DFT results

We ran HSE06 hybrid DFT on cesium selenide (Cs2Se) (space group Fdd2) and found that its calculated E_gap is 2.81 eV. We ran r2SCAN meta-GGA on HfTaV4 (space group F-43m) and found that its avg. Bader vol. (Hf) is 15.1 Å3, its avg. Bader vol. (Ta) is 20.2 Å3 and its avg. Bader vol. (V) is 14.5 Å3. We ran r2SCAN meta-GGA on Y5Ge6 (space group Cmmm) and found that its absorption cross section per unit volume of a small sphere in water from 400 to 700 nm is 14 μm²/μm³ and its absorption cross section per unit volume of a small sphere in water from 700 to 1350 nm is 5.8 μm²/μm³. When NiMoO4 (C2/m) is measured, the ordered moment is 1.62 μB (for Ni, 1.5 K, neutron powder diffraction). We ran HSE06 hybrid DFT on nickel molybdate (NiMoO4) (space group Cmcm) and found that its max abs(m) in Ni atomic spheres is 1.72 Bohr magnetons. We ran r2SCAN+U+rVV10 shifted to the HSE06 gap on RbVBr3 (space group P-3c1) and found that its index of refraction at 589 nm for light polarized perpendicular to the c-axis is 1.85 and its real part of the refractive index for E ∥ c at 589 nm is 1.89. When Ti8CN4 (space group P-4m2) is calculated with r2SCAN meta-GGA, the shortest Ti–N distance is 2.00 Å and the shortest Ti–C distance is 2.10 Å. When Na2TlAgBr6 (space group R3) is calculated with r2SCAN+rVV10, the ⟨q_Bader⟩(Na) is 0.87 e, the ⟨q_Bader⟩(Tl) is 1.12 e, the ⟨q_Bader⟩(Ag) is 0.57 e and the ⟨q_Bader⟩(Br) is -0.57 e. We ran r2SCAN meta-GGA on Ti3Cu2Ga (space group P4/mmm) and found that its C11 is 203 GPa, its C12 is 67.6 GPa, its C13 is 113 GPa, its C33 is 185 GPa, its C44 is 97.2 GPa and its C66 is 45.9 GPa. We ran r2SCAN meta-GGA on AgIn (space group Pmmn) and found that its shortest Ag–In distance is 2.93 Å. We ran r2SCAN meta-GGA on Ta2Ru5AlB2 (space group P4/mbm) and found that its electronic DOS at the Fermi energy is 0.38 per eV per atom. When UCI (space group C2/m) is calculated with r2SCAN+rVV10, the Drude plasma frequency is 0.75 eV, the √⟨v_F²⟩ is 1.32 ×10⁵ m/s, the resistivity–mean free path product (ρλ) is 129 ×10⁻¹⁶ Ω m², the smallest principal plasma frequency is 0.06 eV, the largest principal plasma frequency is 1.18 eV and the resistivity scaling figure of merit ρλ for the best axis is 52.8 ×10⁻¹⁶ Ω m². When Li5SbO4 (space group P2_1/m) is calculated with r2SCAN+SOC, the valence-band spin splitting is 0.00 meV, the valence-band spin-splitting constant is 0.00 eV Å, the magnitude of the conduction-band spin splitting is 0.00 meV and the conduction band spin splitting parameter αc is 0.00 eV Å.